| compound | symmetry | system | method | remark | result | measured |
|---|---|---|---|---|---|---|
| marcasite-type OsP₂ | - | +0.8% uniaxial strain along [010] | DFT-PBE | without LO-TO splitting | top optical phonon 518 cm-1 | - |
| Cu2PbNP | P4/mmm | at 4 GPa | PET-OMat-S (machine-learned potential) | - | volume 15.7 Å³/atom | - |
| bcc Fe | Im-3m | -1.5% biaxial strain in the (001) plane | SevenNet-l3i5 (machine-learned potential) | - | energy relative to the unstrained cell 1.521 meV/atom; mean in-plane stress, positive in tension -1.360 GPa | - |
| ordered Ge₀.₁₂₅Si₀.₈₇₅C | P3m1, #156 | - | DFT-r2SCAN | - | computed smallest direct gap 3.681 eV | - |
| NaCl-type BaSe | - | - | DFT-PBEsol | - | mean electronic relative permittivity 5.493; long-wavelength refractive index (mean over directions) 2.344; birefringence (extraordinary less ordinary index) 0.000 | electronic permittivity 4.9 (rock-salt), refractive index 2.268 (B1, at 589 nm) |
| YPbPI₂ | P6̄m2, #187 | at 2 GPa | PBE+D3(BJ) | - | mean electron mass 0.89 m_e | - |
| ZrBeSi | P6₃/mmc, #194 | -2% biaxial strain in the (11-20) plane | HSEsol | - | computed band gap 0.00 eV | - |
| Zr₅Te₂Se₂ | C2/m, #12 | +2% biaxial strain in the (100) plane | DFT (LDA) | - | density of states within about 0.2 eV of the Fermi level 0.580 states/eV per atom; energy relative to the unstrained cell 6.342 meV/atom; mean in-plane stress, positive in tension 2.286 GPa | - |
| Bi3SbTe6 | R3m | - | SCAN | doubtful: it includes the strain energy of another functional's geometry | energy of formation -0.14 eV/atom | - |
| Fe₃Ga | Fm3̄m, #225 | on the lattice of Fe3Si | DFT-PBE | - | density of states within about 0.2 eV of the Fermi level 0.781 states/eV per atom; mean Fermi velocity 2.598 10⁵ m/s; spin polarisation near the Fermi level -34.23 %; largest spin moment on one atom 2.322 μB | unstrained Fe3Ga (Fm-3m): ordered moment 2.5 μB (for Fe) |
| ordered SnS₀.₅Se₁.₅ | P3̄m1, #164 | -0.5% biaxial strain in the (0001) plane | PBE+D3(BJ) | - | computed smallest direct gap 0.855 eV | - |
| ScTaGe₄ | F222, #22 | +1.6% uniaxial strain along [100], other dimensions held | DFT-PBE | - | density of states within about 0.2 eV of the Fermi level 0.358 states/eV per atom; energy relative to the unstrained cell 2.875 meV/atom; uniaxial stress, positive in tension 3.364 GPa | - |
| ZrMn₆Al₃As₃ | P6̄m2, #187 | +1.5% biaxial strain in the (0001) plane | DFT-PBEsol | - | net moment 0.91 μB/atom | - |
| Sn₃SSe₅ | - | 2D slab, +2% biaxial strain in its plane | RPBE | doubtful | ionization energy 6.10 eV | - |
| Hf2N2O | C2/c | -3% biaxial strain in the (001) plane | DFT-r2SCAN | - | mean in-plane stress, positive in tension -16.25 GPa | - |
| Pb₂Mg₃S₄Se | Imm2, #44 | - | DFT-PBE | - | volume 29.1 Å³/atom | - |